DFT results

Calculations on Tl<sub>2</sub>InWO<sub>3</sub>F<sub>3</sub> (R3, no. 146) with DFT-LDA yield a volume of 17 Å^3/atom.
Calculations on GdLa2O3 (P-3m1) with SevenNet-l3i5 (machine-learned potential) yield a volume of 16 Å^3/atom.
With DFT (PBEsol), we obtain for NbSiSb (P4/nmm, no. 129) a volume of 18 Å^3/atom.
With MACE-MPA-0 (machine-learned potential), we obtain for Pb<sub>2</sub>SnSTe<sub>2</sub> (I4/mmm, no. 139) a volume of 32 Å^3/atom.
Calculations on Zr<sub>6</sub>Ni<sub>2</sub>Li<sub>3</sub>CuAl<sub>6</sub> (P-6, no. 174) with MACE-MPA-0 (machine-learned potential) yield a volume of 17 Å^3/atom.
Calculations on FrAgS (Cmcm) with PET-MAD-S 1.6 (machine-learned potential) yield a volume of 36 Å^3/atom.
With MACE-MPA-0 (machine-learned potential), we obtain for BiSb<sub>3</sub>O<sub>2</sub>S<sub>4</sub> (Cm, no. 8) a volume of 23 Å^3/atom.
Calculations on Mg<sub>4</sub>Y<sub>5</sub>Zn (P4/mmm, no. 123) with DFT (PBEsol) yield a volume of 26 Å^3/atom.
Calculations on ZrTiN2H2 (P4mm) with DFT-LDA yield a volume of 10 Å^3/atom.
With PET-MAD-S 1.6 (machine-learned potential), we obtain for TiNb<sub>2</sub>Cu (P4mm, no. 99) a volume of 16 Å^3/atom.
Calculations on CrFePd<sub>2</sub>Pt<sub>4</sub> (P4/mmm, no. 123) with DFT (PBEsol) yield a volume of 14 Å^3/atom.
With DFT (r2SCAN), we obtain for Pb<sub>4</sub>CdTe<sub>2</sub>S<sub>3</sub> (Immm, no. 71) a volume of 29 Å^3/atom.
Calculations on HfTiFe<sub>2</sub>Ir<sub>2</sub>Ga<sub>2</sub> (P-4m2, no. 115) with DFT (r2SCAN) yield a volume of 14 Å^3/atom.
With PET-OMat-S (machine-learned potential), we obtain for HgMg<sub>2</sub>Se<sub>2</sub>Te (P3m1, no. 156) a volume of 30 Å^3/atom.
With MACE-MPA-0 (machine-learned potential), we obtain for NaAg<sub>3</sub>ZrSe<sub>3</sub>S (R3m, no. 160) a volume of 28 Å^3/atom.
With PET-OMat-S (machine-learned potential), we obtain for Rb3KZn2Sn2 intermetallic (Pm, #6) a volume of 40 Å^3/atom.
Calculations on GdPd<sub>2</sub>Si (Pnma, no. 62) with MACE-MPA-0 (machine-learned potential) yield a volume of 18 Å^3/atom.
With DFT (PBEsol), we obtain for Zr<sub>5</sub>C<sub>4</sub>N (Immm, no. 71) a volume of 13 Å^3/atom.
With DFT (PBEsol), we obtain for YAuAgGa (Imm2, no. 44) a volume of 19 Å^3/atom.
Calculations on Y<sub>2</sub>CdZnAs<sub>2</sub>O<sub>2</sub> (P-4m2, no. 115) with DFT (PBEsol) yield a volume of 18 Å^3/atom.
With DFT (PBEsol), we obtain for RuRhAl<sub>2</sub> (Fm-3m, no. 225) a volume of 13 Å^3/atom.
Calculations on Ta2RuPdSn2 (I-42d) with hybrid DFT (HSE06) yield a volume of 20 Å^3/atom.
Calculations on Fe<sub>2</sub>Nb<sub>2</sub>O<sub>7</sub> (C2/m, no. 12) with DFT (PBEsol) yield a volume of 13 Å^3/atom.
Calculations on CoAu<sub>5</sub>InSn (Pm, no. 6) with PET-OMat-S (machine-learned potential) yield a volume of 18 Å^3/atom.
Calculations on Hg<sub>3</sub>ZnSe<sub>4</sub> (I-42m, no. 121) with SCAN+rVV10 yield a volume of 27 Å^3/atom.
In the lab, YH3O3 (P63/m) shows a volume of 8.59 Å³/atom (diffraction). Calculations on hexagonal YH3O3 (P63/m) with PET-OMAD-S+D3(BJ) (machine-learned potential) yield a volume of 8 Å^3/atom.
With HISS, we obtain for Ta<sub>2</sub>Nb<sub>2</sub>As<sub>3</sub>P<sub>5</sub> (P1, no. 1) a volume of 16 Å^3/atom.
Calculations on ZrTa<sub>3</sub>W<sub>8</sub> (P3m1, no. 156) with hybrid DFT (HSE06) yield a volume of 18 Å^3/atom.
Calculations on Cs4Ag2PAs (Amm2) with MACE-MPA-0 (machine-learned potential) yield a volume of 37 Å^3/atom.
With DFT (PBEsol), we obtain for Mg<sub>2</sub>CdO<sub>3</sub> (Cc, no. 9) a volume of 13 Å^3/atom.
With DFT (PBEsol), we obtain for SrMg5S6 (C2/m) a volume of 19 Å^3/atom.
Calculations on VMo<sub>2</sub> (Cmcm, no. 63) with PET-OMAD-S (machine-learned potential) yield a volume of 14 Å^3/atom.